Simulation summary

Task: estimate the r2SCAN+rVV10 result for Cl1 F2 Ga1 [C2/m, no. 12].
Answer: calculated band gap 4.98 eV

Task: estimate the HSE result for CsH [P63/mmc].
Answer: calculated band gap 3.14 eV
In experiments on CsH (Fm-3m), the band gap is 4.4 eV (at zero pressure).

Task: estimate the r2SCAN+D4 result for AsClF8 [C2/c].
Answer: calculated band gap 4.11 eV

Task: estimate the HSE result for Hf3 O13 Ta2 Zn2 [P1, no. 1] (NM calculation).
Answer: calculated band gap 4.89 eV

Task: estimate the r²SCAN result for Li3Cu3O4 [Cmmm].
Answer: calculated band gap 0.07 eV

Task: estimate the DD-r2SCANH with spin-orbit coupling result for Te2SO7 [Pmn21].
Answer: calculated band gap 5.92 eV

Task: estimate the HSE result for Al1 F6 K1 Rb2 [Fm-3m, no. 225].
Answer: calculated band gap 8.90 eV

Task: estimate the HSE result for Lu3 O6 Y1 [R3, no. 146].
Answer: calculated band gap 5.96 eV

Q: What does GW (G0W0@r2SCAN) give for K2 Se3 [Cmc21, no. 36]?
A: The calculated band gap is 1.99 eV.

Q: What does G0W0 with spin-orbit coupling give for As2 Ba2 Ca2 Te1 [R-3m, no. 166]?
A: The calculated band gap is 2.50 eV.

Task: estimate the r²SCAN result for O2 Ti1 [Imma, no. 74].
Answer: calculated band gap 3.18 eV
In the lab, O2 Ti1 (anatase, I41/amd) shows a band gap of 3.2 eV.

Task: estimate the r²SCAN result for N3 P1 W1 [C2/c, no. 15].
Answer: calculated band gap 0.00 eV

Task: estimate the HSE result for Cs2Al2Sb2O7 [P-3m1].
Answer: calculated band gap 4.72 eV

Task: estimate the r2SCAN+U result for La4Ni3O9 [Immm].
Answer: calculated band gap 0.37 eV

Q: What does HSEsol give for CsNaS [P4/nmm]?
A: The calculated band gap is 3.54 eV.

Q: What does HSE give for LuAlO3 [P63/mmc]?
A: The calculated band gap is 5.27 eV.

Task: estimate the r2SCAN+D3 result for HfTeSe [P3m1].
Answer: calculated band gap 0.06 eV

Q: What does HSE give for As1 Mg1 Na1 [F-43m, no. 216]?
A: The calculated band gap is 1.69 eV.

Q: What does r²SCAN give for KNa2LiBe2F8 [P-3m1]?
A: The calculated band gap is 8.20 eV.

Task: estimate the GW (G0W0@r2SCAN) result for O3 Pb1 Th1 [Pm-3m, no. 221] (start: r²SCAN).
Answer: calculated band gap 1.91 eV

Q: What does HSE give for Ag2 Ba1 Pb1 S4 [I222, no. 23]?
A: The calculated band gap is 0.60 eV.

Task: estimate the HSE result for Ga1 Li1 O4 Si1 [C2221, no. 20].
Answer: calculated band gap 6.13 eV

Q: What does HSE give for Cs1 Te3 Tl1 [P21/c, no. 14]?
A: The calculated band gap is 1.21 eV.

Task: estimate the HSE result for MgSb2Br2 [R-3m].
Answer: calculated band gap 1.47 eV

Q: What does r2SCAN+U give for Mn3 O4 V1 [Pm-3m, no. 221]?
A: The calculated band gap is 1.58 eV.

Task: estimate the r2SCAN+U+rVV10 result for Cl9 Fe2 K3 [C2, no. 5].
Answer: calculated band gap 2.10 eV

Q: What does r2SCANh give for Cu3 Se2 Tl1 [P-3m1, no. 164]?
A: The calculated band gap is 1.54 eV.

Q: What does HSE give for Al1 Cu1 Te4 Zn2 [Pmn21, no. 31]?
A: The calculated band gap is 2.24 eV.

Q: What does DD-r2SCANH with spin-orbit coupling give for tetragonal perovskite SrZrO3?
A: The calculated band gap is 6.22 eV.

Q: What does r2SCAN+rVV10 give for F1 Mn1 O3 P1 [P63mc, no. 186]?
A: The calculated band gap is 3.81 eV.

Task: estimate the GW (G0W0@r2SCAN) result for K2NiF4-type Rb2ZnF4 [I4/mmm, no. 139] (start: r²SCAN).
Answer: calculated band gap 8.65 eV

Q: What does HSE give for Cs1 F3 Tl2 [I4/mmm, no. 139]?
A: The calculated band gap is 3.92 eV.